Ba2NiOsO6 (Fm-3m, no. 225) by r²SCAN → saturation magnetic polarisation J_s 0.36 T, spin polarization P at the Fermi energy 100 % [experimental value: Ba2NiOsO6 (P-3m1): saturation moment per atom = 0.071 μB (powder, 5 K, SQUID isothermal magnetization)]
Fe7Zn (I4/mmm) by r²SCAN → saturation magnetic polarisation J_s 2.23 T, spin polarization P at the Fermi energy -59 %
L10 FePt (P4/mmm) by r²SCAN → saturation magnetic polarisation J_s 1.49 T, spin polarization P at the Fermi energy -56 % [experimental value: net moment = 1.7 μB/atom]
Ni4PdCu3 (P2/c, no. 13) by r²SCAN → saturation magnetic polarisation J_s 0.35 T, spin polarization P at the Fermi energy -65 %
Sr3Cr2O8 (R-3m, no. 166) by r²SCAN → saturation magnetic polarisation J_s 0.13 T, spin polarization P at the Fermi energy 100 % [experimental value: Sr3Cr2O8 (monoclinic, orbitally ordered, C2/c): saturation moment per atom = 0.1515 μB (single crystal, in a saturating field, 1.5 K, pulsed high-field magnetisation)]
Ag3PdBr8 (R-3m, no. 166) by r2SCAN+rVV10 → saturation magnetic polarisation J_s 0.060 T, spin polarization P at the Fermi energy -52 %
NbP2S6 (P1, no. 1) by r2SCAN+rVV10 → saturation magnetic polarisation J_s 0.058 T
Ba6Ni5O15 (R32, no. 155) by r2SCAN+U → saturation magnetic polarisation J_s 0.064 T
Sr2CaN (Immm, no. 71) by r2SCAN+rVV10 → saturation magnetic polarisation J_s 0.041 T, spin polarization P at the Fermi energy 7 %
Sr6FeIr2O12 (C2/m) by r²SCAN → saturation magnetic polarisation J_s 0.32 T, spin polarization P at the Fermi energy -100 %
magnetite (ferroferric oxide) (Fd-3m, no. 227) by r²SCAN → saturation magnetic polarisation J_s 0.64 T, spin polarization P at the Fermi energy -100 % [experimental value: saturation magnetisation = 0.603 T (inverse spinel, saturation)]
CaLaBiFeO6 (Pc) by r²SCAN → saturation magnetic polarisation J_s 0.35 T, spin polarization P at the Fermi energy -22 %